Task: estimate the r²SCAN+rVV10 result for VSn2S5Se (P3m1).
Answer: mean atomic volume 22.0 A^3/atom

Q: What does optB88-vdW give for LaCdIn5 (P4/mmm)?
A: The mean atomic volume is 28.4 A^3/atom.

Task: estimate the rVV10 result for LaScH2I4 (C2/m).
Answer: mean atomic volume 27.2 A^3/atom

Measurements on AgInSe2 (I-42d) find a volume of 27.00 Å³/atom (diffraction).
Q: What does PBEsol give for tetragonal silver indium selenide?
A: The mean atomic volume is 27.3 A^3/atom.

Task: estimate the revTPSS result for BaHSeBr (P6_3mc).
Answer: mean atomic volume 30.9 A^3/atom

Q: What does r²SCAN give for In2HfBr2I4 (C2/m)?
A: The mean atomic volume is 38.5 A^3/atom.

Task: estimate the LDA result for Lu2Ge2O5 (P-3m1).
Answer: mean atomic volume 13.5 A^3/atom

Q: What does LDA give for NaZnPbSb (F-43m)?
A: The mean atomic volume is 24.9 A^3/atom.

Q: What does PET-MAD-S 1.6 (machine-learned potential) give for ordered Mg0.25Cd0.5Zn0.25Se (P-42m)?
A: The mean atomic volume is 26.5 A^3/atom.

Experimentally, LiInS2 (Pna21) has a volume of 22.43 Å³/atom (diffraction).
Task: estimate the PBEsol result for chalcopyrite lithium thioindate (I-42d).
Answer: mean atomic volume 22.5 A^3/atom

Experimentally, unstrained CsPbBr3 (Pnma) has a volume of 39.83 Å³/atom (diffraction).
Q: What does PET-MAD-S 1.6 (machine-learned potential) give for orthorhombic CsPbBr3 (Pnma) (-0.5% biaxial strain in the (010) plane)?
A: The mean atomic volume is 38.2 A^3/atom.

Task: estimate the r²SCAN result for NaAgF2 (Pmma).
Answer: mean atomic volume 13.8 A^3/atom

Q: What does SCAN give for MgAl2Se2Te2 (C2)?
A: The mean atomic volume is 29.0 A^3/atom.

Task: estimate the r²SCAN result for ordered Pb3Cd2Se2Te0.5S2.5 (Pm) (-1.5% uniaxial strain along [100]).
Answer: mean atomic volume 25.8 A^3/atom

Q: What does PBEsol give for SrCaF4 (P4/mmm) (-3% biaxial strain in the (001) plane)?
A: The mean atomic volume is 14.0 A^3/atom.

Q: What does PBEsol give for In6GaSb7 (R3)?
A: The mean atomic volume is 33.7 A^3/atom.

Task: estimate the PET-MAD-S 1.6+D3(BJ) (machine-learned potential) result for C4Br2F6Te (C2/c).
Answer: mean atomic volume 18.4 A^3/atom

Task: estimate the MACE-MPA-0 (machine-learned potential) result for Hg2GeTe4 (I-4) (-2% biaxial strain in the (100) plane).
Answer: mean atomic volume 34.3 A^3/atom

Task: estimate the r²SCAN result for Lu3Ru2Al (P4/mmm).
Answer: mean atomic volume 19.5 A^3/atom

Task: estimate the PBEsol result for Ba3Y4O9 (R3) (-1% biaxial strain in the (10-10) plane).
Answer: mean atomic volume 16.5 A^3/atom

Q: What does rVV10 give for C8H2Cl4O4 (C2/m) (at 4.5 GPa)?
A: The mean atomic volume is 11.9 A^3/atom.

Task: estimate the LDA result for Pb3Zn3S2Se4 (P-3m1).
Answer: mean atomic volume 22.0 A^3/atom

Task: estimate the PBEsol result for Mn4FePd3 (Pmmm).
Answer: mean atomic volume 13.6 A^3/atom

Experimentally, unstrained SmScSi (I4/mmm) has a volume of 23.48 Å³/atom (diffraction).
Task: estimate the SevenNet-l3i5 (machine-learned potential) result for SmScSi (I4/mmm) (-2.4% biaxial strain in the (100) plane).
Answer: mean atomic volume 23.3 A^3/atom